Calculations on KH (Fm-3m) with mBJ yield a computed band gap of 6.13 eV.
Calculations on RbCuMnN2 (P-4m2, No. 115) (at 1.5 GPa) with DFT (PBE) yield a volume change of -2.257 %.
Calculations on MnCo (P-6m2) with DFT (PBEsol) yield a volume per atom of 10.0 Å3/atom.
With GFN1-xTB (tight binding), we obtain for GaAl2P2As (Imm2) a lowest optical-branch frequency at the BZ center (negative for an imaginary mode) of 82.15 cm-1.
With WC, we obtain for CaMn2P2 (P-3m1) a net magnetic moment μ of 0.67 μB/atom.
With DFT (PBEsol), we obtain for OsSi (P63/mmc) (started as NiAs type) a volume per atom of 14.5 Å3/atom. When OsSi (P213) is measured, the volume is 13.22 Å³/atom (diffraction).
Calculations on an atomically thin sheet of nickel(II) chloride (NiCl2) with HSE06 hybrid DFT yield an ionization potential (IP) of 8.20 eV.
With HSE06 hybrid DFT, we obtain for Ge2TeSe (Pmc21, No. 26) (biaxial ε_∥ = -1.2%, (001) plane) (remark: doubtful: the step to a band edge, which was taken from another method's bands, may not hold here) a computed band gap of 0.84 eV.
With DFT (PBE), we obtain for ScBi2FeO6 (R3) (-0.5% biaxial strain in the (0001) plane) a perpendicular strain ε_⊥ along the (0001) normal of 0.324 %.
With DFT (PBE), we obtain for a sheet of MoS2 (+2% uniaxial strain along a shortest lattice vector, other dimensions held) an energy difference ΔE with respect to the unstrained lattice of 4.545 meV/atom and a uniaxial stress (tension positive) of 2.438 N/m.
Calculations on silicon carbide (SiC) (P63/mmc, No. 194) with r2SCAN meta-GGA (remark: doubtful: it includes the strain energy of another functional's geometry) yield an E − E(R3m) of 862.3 meV/atom.
Calculations on CuCoNi2 (P-6m2, No. 187) with PET-OMat-S (machine-learned potential) yield a VRH shear modulus G of 76.85 GPa, a polycrystalline Young's modulus (Hill) of 202.0 GPa, an elastic modulus C11 of 301.9 GPa, an elastic modulus C12 of 141.0 GPa, an elastic modulus C13 of 103.7 GPa and an elastic modulus C33 of 330.9 GPa.
With DFT (PBE), we obtain for tetragonal PTO a computed band gap of 1.92 eV.
With PET-OMAD-S (machine-learned potential), we obtain for Li2AsCl (P-6m2, No. 187) (at 2 GPa) a volume per atom of 17.1 Å3/atom.
With PET-MAD-S 1.6 (machine-learned potential), we obtain for an atomically thin sheet of lead(II) sulfide (PbS) (at the lattice parameters of PbSe) a lowest optical-branch frequency at the BZ center (negative for an imaginary mode) of -64.53 cm-1.
With DFT (PBE), we obtain for an atomically thin sheet of gallium selenide (GaSe) an average in-plane Young's modulus of the sheet of 65.93 N/m.
With PET-OMat-S (machine-learned potential), we obtain for α-bismuth ferrite (at 6 GPa) a volume per atom of 12.3 Å3/atom. Experiment gives BiFeO3 (R3c) at ambient pressure a volume of 12.36 Å³/atom (296 K, diffraction).
With DFT (PBE), we obtain for MnCoPdNi (Pmmm, No. 47) a longest Mn–X distance (X = first-shell neighbor) of 2.628 angstrom.
Calculations on 2H-indium arsenide with r2SCAN meta-GGA (remark: doubtful) yield a theoretical density of 5.527 g/cm3. Experiment gives InAs (cubic, F-43m) a density of 5.667 g/cm³ (300 K).
Calculations on bismuth oxyselenide (Bi2O2Se) (I4/mmm, No. 139) with DFT (PBEsol) yield a volume per atom of 18.2 Å3/atom. In the lab, Bi2O2Se (I4/mmm) shows a volume of 18.49 Å³/atom (diffraction).
With DFT (PBE), we obtain for MnFePt2 (I-4m2, No. 119) (ε = -1.5% along [001], all other strain components zero) a computed band gap of 0.00 eV.
With revPBE, we obtain for Mg4TiSiO8 (P3m1) a hole effective mass (harmonic mean over directions) of 3.175 m₀.
With DFT (PBEsol), we obtain for TaCo2 (Fd-3m, No. 227) a net magnetic moment μ of 0.17 μB/atom.
With DFT-LDA, we obtain for RuCu9Al2 (P-3m1, No. 164) (at 7.5 GPa) a N(E) within ~0.4 eV of E_F of 0.458 states/eV per atom.
With WC, we obtain for Ga3AlP4 (Amm2) (+0.75% biaxial strain in the (001) plane) a computed band gap of 1.37 eV.
With r2SCAN meta-GGA, we obtain for In4Ga2PAs5 (C2, No. 5) a computed min. direct gap of 0.381 eV.
With GW (G₀W₀@PBE), we obtain for GeSnO4 (F-43m, No. 216) a computed band gap of 4.39 eV.
With r2SCAN+D4+SOC, we obtain for zinc phosphide (Zn3P2) (Ia-3, No. 206) (remark: doubtful: it includes the strain energy of another functional's geometry) an E_form of -0.24 eV per atom. Measurements on Zn3P2 (P42/nmc) find a formation enthalpy of -173 kJ/mol (give or take 0.022, from black phosphorus, at 298 K, from electromotive forces of galvanic cells).
Calculations on In3P2As (Imm2) with r2SCAN meta-GGA yield a lowest optical-branch frequency at the BZ center (negative for an imaginary mode) of 60.29 cm-1.
Calculations on an atomically thin sheet of SnPtSe4 (at the lattice parameters of SnPtS4) with HSE06 hybrid DFT yield an ionization potential (IP) of 5.75 eV.
Calculations on D022 TaAl3 (I4/mmm) (+2% uniaxial strain along [001], other dimensions held) with DFT (PBE) yield a computed band gap of 0.00 eV. As measured, unstrained TaAl3 (I4/mmm) has a band gap of 0 eV (metallic, no gap).
With PET-OMAD-S (machine-learned potential), we obtain for YPt2InP (P4/nmm) (at 15 GPa) a volume per atom of 17.5 Å3/atom.